Calculated properties

HSE06 predicts that Ni5IrGe3 (space group Amm2) has an atomic volume of 12.0 Å3/atom. r2SCAN predicts that Hg2WMoN4 (space group P-6m2) has an atomic volume of 13.0 Å3/atom. r2SCAN gives Tm3PbGe (space group Pm-3m) an atomic volume of 31.5 Å3/atom. SG4 gives BaSr3Hf4O12 (space group Amm2) an atomic volume of 13.7 Å3/atom. MACE-MPA-0 (machine-learned potential) gives the strontium cobalt oxide Sr2Co3O5 (space group Immm) an atomic volume of 13.2 Å3/atom. PBEsol predicts that YFeGa (space group P4/nmm) has an atomic volume of 18.3 Å3/atom. PBEsol gives the beryllium zinc sulfide Be2Zn5S7 (space group R3m) an atomic volume of 17.8 Å3/atom. LDA gives the molybdenum selenide MoSe2 (space group R-3m) an atomic volume of 19.2 Å3/atom. PBEsol predicts that TaPtCoZn (space group F-43m) (remark: not the ground state) has an atomic volume of 14.1 Å3/atom. GFN1-xTB (tight binding) predicts that C4NTi5 (space group Immm) ((010) in-plane biaxial strain of +2.25%) has an atomic volume of 10.0 Å3/atom. PET-OMAD-S (machine-learned potential) gives hexagonal La2O3 (space group P-3m1) (remark: doubtful: it relaxed to a cell whose proportions differ from the given one's by over 8%) an atomic volume of 15.8 Å3/atom. In experiments on La2O3 (Ia-3), the volume is 18.62 Å³/atom (diffraction). EAM (force field) predicts that MgZr6Al (space group Cmmm) (P4/mmm order) has an atomic volume of 22.4 Å3/atom. PBEsol predicts that ordered Cs0.5K0.5TlSe2 (space group I4) has an atomic volume of 30.6 Å3/atom. PBEsol gives Cr2Rh3 intermetallic (space group I4/mmm) an atomic volume of 12.6 Å3/atom. LDA gives Mn2FePb3 (space group Cmmm) an atomic volume of 18.4 Å3/atom. r2SCAN gives NiPt2Cu5 intermetallic (space group Pmmm) an atomic volume of 12.5 Å3/atom.